Calculated properties

With HSE06, we obtain for scheelite-type potassium perruthenate a formation energy of -1.0 eV/atom.
Calculations on tetragonal BaCu9Ge4 (I4/mcm) with r2SCAN yield a formation energy of -0.2 eV/atom.
Calculations on TiPd5 (Cmmm) with r2SCAN yield a formation energy of -0.5 eV/atom.
With r2SCAN, we obtain for hexagonal ZrBeSi (P6_3/mmc) a formation energy of -0.8 eV/atom.
With r2SCAN+rVV10, we obtain for rhombohedral aluminum arsenite (R-3) a formation energy of -2.3 eV/atom.
With r2SCAN, we obtain for hexagonal BiScO2 (P6_3/mmc) a formation energy of -2.5 eV/atom.
Calculations on orthorhombic CaCrO4·H2O (Pbca) with PBE0 yield a formation energy of -1.8 eV/atom.
With r2SCAN, we obtain for tetragonal ZrTiSb (I4/mmm) a formation energy of -0.7 eV/atom.
Calculations on hexagonal Ca3GaN3 (P6_3/m) with r2SCAN yield a formation energy of -1.0 eV/atom.
Calculations on rhombohedral Na2Ag2Zn15 (R-3m) with r2SCAN yield a formation energy of -0.1 eV/atom.
With r2SCANh, we obtain for Ag16Zn8SnSi7O32 (P1) a formation energy of -1.6 eV/atom.
With r2SCAN, we obtain for Ba12PtAu6 (Im-3) a formation energy of -0.5 eV/atom.
With r2SCAN, we obtain for triclinic Sr3Ga3N5 (P-1) a formation energy of -0.8 eV/atom.
Calculations on rhombohedral Zr6F (R-3) (spin-unpolarized) with r2SCAN yield a formation energy of -0.6 eV/atom.
With r2SCAN, we obtain for orthorhombic NiRu5 (Amm2) a formation energy of 0.1 eV/atom.
With r2SCAN+rVV10, we obtain for tetragonal TaVO4 (I4_1md) a formation energy of -3.0 eV/atom.
Calculations on SnIrO4 (Cmmm) with r2SCAN yield a formation energy of -1.3 eV/atom.
Calculations on orthorhombic Ti6InBi (Amm2) with r2SCAN yield a formation energy of -0.2 eV/atom.
With r2SCAN, we obtain for K2Ca6Si4O15 (P2/c) a formation energy of -3.2 eV/atom.
Calculations on BiScO3 (C2/c) with HSE06 yield a formation energy of -2.4 eV/atom.
In experiments on Pd2Ga (Pnma), the formation enthalpy is -193 kJ/mol (give or take 0.021, by high-temperature direct synthesis calorimetry). With r2SCAN, we obtain for orthorhombic Pd2Ga (Pnma) a formation energy of -0.6 eV/atom.
With r2SCAN, we obtain for monoclinic Ni8As2P (C2/m) a formation energy of -0.3 eV/atom.
With HSE06, we obtain for CuZn3Ni36O40 (P-1) a formation energy of -1.4 eV/atom.
Calculations on trigonal FeCo4Al (P3m1) with r2SCAN yield a formation energy of -0.2 eV/atom.